Simulation summary

We ran vdW-DF3-opt2 on B2 TiNi [Pm-3m] and found that its cell volume per atom is 13.3 Å^3/atom. Experiment gives TiNi (P21/m) a volume of 13.69 Å³/atom (diffraction).